cassiterite (SnO₂), under biaxial strain of +2% in the (001) plane, other dimensions fixed by WC => calculated lowest direct bandgap 0.243 eV [measured: unstrained SnO2 (rutile, P42/mnm): band gap = 3.8 eV (powder, UV-vis-NIR diffuse reflectance)]
orthorhombic CaCO₃ (#62), uniaxial ε_[001] = +2%, ε⊥ = 0 by DFT (PBE) => strain energy 0.936 meV/atom, uniaxial stress (tension positive) 1.615 GPa
rhombohedral CdSnPSb (#160) by PW91 => atomic volume 32 Å³/atom
Ce2RuInO6 (P4/mmm) by SevenNet-0 (machine-learned potential) (remark: without LO-TO splitting) => maximum zone-center phonon frequency (no LO-TO splitting) 759 cm^-1
orthorhombic Fe-Co-Ni compound FeCoNi (#38), (001) plane strained biaxially by +1.5% by DFT (PBEsol) => DOS near EF (about ±0.2 eV) 0.917 states/eV per atom, near-EF spin polarization -61.30 %, maximum atom-resolved spin moment 2.448 μB, mean in-plane normal stress in the tension-positive convention 4.671 GPa
hexagonal potassium sodium sulfide K₅NaS₃ (#189) by DFT (PBE) (remark: doubtful) => directionally averaged hole effective mass (harmonic mean) 0.912 m_0
monoclinic tungsten molybdenum silicide WMoSi₄ (#3) by LAK (remark: doubtful: the gap is so narrow that the bands may be crossed or inverted) => calculated E_gap 0.1 eV
tetragonal tin tungsten oxide SnWO₅ (#107) by LDA+U => electron effective mass m* 1.27 m_0
monoclinic Ga₂Al₂N₃As (#8), (010) plane strained biaxially by +3% by r2SCAN meta-GGA => DOS near EF (about ±0.2 eV) 0.079 states/eV per atom
monoclinic SeSi₃O₈ (#5) by DFT (PBEsol) (remark: doubtful) => directionally averaged hole effective mass (harmonic mean) 2.946 m_0
monoclinic thallium niobium vanadium oxide TlNb₂VO₈ (#15) by PBE+U => magnetization M 0.0 μ_B/atom
CaSi6N8 (Imm2) by PBEsol+D3(BJ) => atomic volume 11 Å³/atom
rhombohedral scandium calcium tin oxide Sc₂CaSnO₆ (#146) by DFT (PBEsol) (remark: doubtful: it includes the strain energy of another functional's geometry) => formation energy -3.0 eV atom⁻¹
FePtPd6 (P4/mmm) by DFT (PBEsol) => density 12.85 g/cm^3, mean distance to the closest neighbouring atom 2.696 Å, a-axis length 3.860 Å, lattice constant c 7.715 Å, ⟨d⟩ from the Pd site to its 12 NNs 2.729 Å
NbTi5C2N2 (C2), +1% biaxial strain in the (001) plane by PET-OMat-S (machine-learned potential) => strain energy 2.943 meV/atom, mean in-plane normal stress in the tension-positive convention 3.931 GPa
hexagonal samarium telluride SmTe (#194), initialized in the NiAs-type phase by DFT (PBE) => DOS near EF (about ±0.2 eV) 3.617 states/eV per atom, mean Fermi velocity ⟨vF⟩ 0.297 10⁵ m/s, near-EF spin polarization 99.09 %, maximum atom-resolved spin moment 5.747 μB
trigonal Cd₄SSe₂Te (#156) by r2SCAN meta-GGA => directionally averaged hole effective mass (harmonic mean) 0.281 m_0
In2O3 (Pbcn) by DFT (PBE) => min. optical phonon freq. at Γ (imag. as negative) 91.35 cm^-1
NaLaTi2O6 (P4/mmm), at 12 GPa by DFT (PBE) => atomic volume 11 Å³/atom
monoclinic copper indium aluminum oxide CuIn₂Al₃O₈ (#8), (001) plane strained biaxially by -1.6% by DFT (PBE) (remark: doubtful) => DOS near EF (about ±0.4 eV) 0.114 states/eV per atom
triclinic Cd₄S₂TeSe (#1) by TPSS (remark: doubtful: it includes the strain energy of another functional's geometry) => formation energy -0.5 eV atom⁻¹
hexagonal Ag-Ga compound AgGa₃ (#194) by DFT (PBEsol) => formation energy 0.0 eV atom⁻¹
GeSnI4, sheet, -1.5% biaxial strain in its plane by DFT (PBE) (remark: doubtful) => directionally averaged hole effective mass (harmonic mean) 1.282 m_0
tetragonal Gd-Pd-Cd compound Gd₅Pd₂Cd (#140) by PBE+U => atomic volume 27 Å³/atom
cubic magnesium yttrium arsenide Mg₃Y₂As₄ (#215), (001) plane strained biaxially by +1.5% by MACE-MPA-0 (machine-learned potential) => strain energy 3.251 meV/atom, mean in-plane normal stress in the tension-positive convention 1.174 GPa
NiAs-type MoN (P63/mmc), at 5 GPa by DFT (PBE) => atomic volume 10 Å³/atom [measured: MoN (P63mc) at ambient pressure: volume = 10.01 Å³/atom (diffraction)]
Sr2SnNbO6 (P4/mmm) by r2SCAN meta-GGA => formation energy -2.7 eV atom⁻¹
monoclinic titanium tungsten nitride TiWN (#8) by r2SCAN meta-GGA => a-axis length 5.121 Å, lattice parameter b 8.887 Å, lattice constant c 4.778 Å, density 11.26 g/cm^3, mean distance to the closest neighbouring atom 2.077 Å, cell angle beta (conventional cell) 90.24 °
fluorite CeO₂, under 16 GPa by DFT (PBEsol) => a-axis length 5.278 Å, density 7.773 g/cm^3, mean distance to the closest neighbouring atom 2.286 Å, ⟨d⟩ from the Ce site to its 8 NNs 2.286 Å [measured: CeO2 (Fm-3m) at ambient pressure: density = 7132 kg/m³ (296 K); CeO2 (cerianite, Fm-3m) at ambient pressure: a = 5.411 Å]
chalcopyrite ZnGeP2 (I-42d), +1.5% uniaxial strain along [001], other dimensions held by DFT (PBEsol) => total (electronic + ionic) dielectric constant 14 [measured: unstrained ZnGeP2 (chalcopyrite, I-42d): static permittivity = 11.48]
trigonal Sn₂S₃Se (#156), under 1 GPa by DFT-LDA => calculated E_gap 0.4 eV
monoclinic hafnium niobium nitride HfNbN₂ (#12), R-3m site ordering by r2SCAN meta-GGA => atomic volume 11 Å³/atom